First-principles data

TiGaSb (100) in Fdd2, #43, film 7.9 angstroms in thickness / PET-OMat-S (machine-learned potential) / surface formation energy 1.09 J m-2
BaTeO4 in I4_1/a, #88 / TPSS / electron effective mass 0.52 m_e
KAgHN in R3m, #160 / DFT (PBE) / density 3.882 g cm⁻³ / average nearest-neighbor distance 1.769 angstrom / average distance between each K atom and its closest neighbour 2.577 angstrom / average distance between each Ag atom and its closest neighbour 2.421 angstrom
Bi2AsSb3Se4Te5, ultrathin sheet / DFT (PBE) (remark: doubtful) / ionization potential 4.90 eV
CdHgTe2 (110) in Pmc2_1, #26, film 8.0 angstroms in thickness / r2SCAN meta-GGA / average nearest-neighbor distance 2.770 angstrom / film thickness measured between the outermost atomic centers 5.897 angstrom / minimum interatomic distance 2.720 angstrom
MgV2O6 in C2/m, #12, Va_V (q = 0) defect, 27 atoms per supercell, pure elements as reference / r2SCAN meta-GGA / defect formation enthalpy ΔHf 11.76 eV
TiCo6Ge6 (10-11) in P6/mmm, #191, film 3.8 angstroms in thickness / DFT-LDA / electronic density of states near the Fermi level (within about 0.2 eV) 1.139 states/eV per atom
Sr2HfO4 in Pbam, #55 / DFT (PBE) / calculated E_gap 3.51 eV
pyrite-type PtSb2 in Pa-3 / DFT (PBE) / cell length a 6.547 angstrom / density 10.38 g cm⁻³ / average nearest-neighbor distance 2.713 angstrom / minimum interatomic distance 2.713 angstrom; vs lab value: a = 6.428 Å, density = 10.97 g/cm³ (geversite, X-ray density)
γ-TeO2 in P212121 / WC (remark: doubtful: it includes the strain energy of another functional's geometry) / E_form -1.07 eV atom⁻¹; vs lab value: TeO2 (P41212): formation enthalpy = -77.69 kcal/mol (298 K)
GaCCl in P-3m1, neutral Ga interstitial, 24-atom cell, from the pure elements / rev-vdW-DF2 / defect formation enthalpy ΔHf 0.70 eV
β-La, Cd_La defect, on 1 of 27 sublattice sites / r2SCAN meta-GGA (remark: doubtful) / substitution energy -0.67 eV
tetragonal CrB in I41/amd, (110) surface, 6.1 Å film / DFT-LDA / E_vac − EF 5.27 eV; vs lab value: CrB (Cmcm): work function = 3.02 eV (extrapolated to 0 K from linear high-temperature dependence)
tungstenite (WS2) in P6_3/mmc, #194, v_S (q = 0) defect, 24-atom supercell, W-rich conditions / DFT (PBEsol) (remark: doubtful: it includes the strain energy of another functional's geometry) / defect formation enthalpy ΔHf 1.98 eV
Ba2FeNbO6 in P4/mmm, #123 / HSE06 hybrid DFT (remark: not the ground state) / maximum local spin moment 4.214 μB
AlN (10-10), film 8.1 angstroms in thickness / DFT (PBEsol) / surface formation energy 2.31 J m-2
Pb3ZrTi2O9 in P4mm, #99, In_Ti defect (site 2 of 2), on 1 of 4 sublattice sites / DFT (PBE) / cell length a 3.931 angstrom / cell parameter along the c axis 14.36 angstrom / mean shortest interatomic distance from the doping site 2.084 angstrom / relative variation of the volume per atom 2.985 %
In3Al3AsP5 in Cm / PET-OMAD-S (machine-learned potential) / bulk modulus B0 71 GPa
GeSi5N8 in I-4, #82, v_Si (q = 0) defect (site 1 of 2), supercell of 28 atoms / DFT (PBE) / average outward displacement of the defect's nearest neighbors 0.126 angstrom / greatest distance moved by any host atom 0.204 angstrom
VWMoSi6 in Fmm2, (100) surface, 4.5 Å film / DFT (PBEsol) / electronic density of states near the Fermi level (within about 0.2 eV) 0.681 states/eV per atom
Ni3Al4 in C2/m / DFT (PBE) / V/N 14.5 Å³/atom
ZrTiH4 in C2/m, #12, Hf_Zr defect, on 1 of 4 sublattice sites / MS2 (remark: doubtful: it includes the strain energy of another functional's geometry) / substitution energy 0.22 eV
KNa5S6 in Amm2, #38, Na_S (q = 0) defect (site 1 of 2), 36 atoms per supercell, pure elements as reference / DFT-LDA (remark: doubtful) / defect formation enthalpy ΔHf 0.21 eV
InSb in I-4m2, #119 / PET-OMat-S (machine-learned potential) (remark: doubtful) / V/N 36.5 Å³/atom; vs lab value: InSb (F-43m): volume = 34.12 Å³/atom (diffraction)
ZnCdGeSiO6 in R3 / DFT-LDA / E_form -2.11 eV atom⁻¹
FeW3 (110) in Fm-3m, #225, film 8.7 angstroms in thickness / DFT (PBE) (remark: doubtful: it includes the strain energy of another functional's geometry) / surface formation energy 2.99 J m-2
CuSe2 (001) in Pa-3, #205, film 6.1 angstroms in thickness / DFT (PBEsol) / electronic density of states near the Fermi level (within about 0.2 eV) 0.851 states/eV per atom
CuPt-type InGaP2 (11-20), film 6.0 angstroms in thickness / HSE06@PBE / ionization potential 5.68 eV
Ta4CN in P2_1/m, #11 / r2SCAN meta-GGA / mean separation ⟨d⟩ between tantalum and its 3 closest neighbors 2.179 angstrom
alpha-GeSe in Pnma, sheet, 2 layers / DFT-LDA / electron affinity 4.00 eV; vs lab value: GeSe (Pnma): electron affinity = 4.27 eV (ionisation energy less the band gap)
InAl2 (10-10) in P-3m1, #164, film 8.0 angstroms in thickness / PET-MAD-S 1.6 (machine-learned potential) / surface formation energy 0.59 J m-2
WMo2SnTe8 in Pm, sheet, 2 layers / DFT-LDA / electronic density of states near the Fermi level (within about 0.2 eV) 0.480 states/eV per atom